{"formula": "AgCl", "sg": "P6_3mc", "observed": "AgCl (Fm-3m): volume = 21.33 Å³/atom (diffraction)", "xc": "PBEsol", "volume per atom [A^3/atom]": 26.0}
{"formula": "SbBN2", "sg": "P3m1", "xc": "SevenNet-l3i5 (machine-learned potential)", "volume per atom [A^3/atom]": 11.4}
{"formula": "ordered Ga0.5Al0.5As0.5Sb0.5", "sg": "R3m", "case": "+0.8% equibiaxial strain in (0001)", "xc": "MACE-MPA-0 (machine-learned potential)", "volume per atom [A^3/atom]": 26.7}
{"formula": "PdNiGe", "sg": "P4/nmm", "case": "-1.5% biaxial strain in the (001) plane", "xc": "PBEsol", "volume per atom [A^3/atom]": 13.1}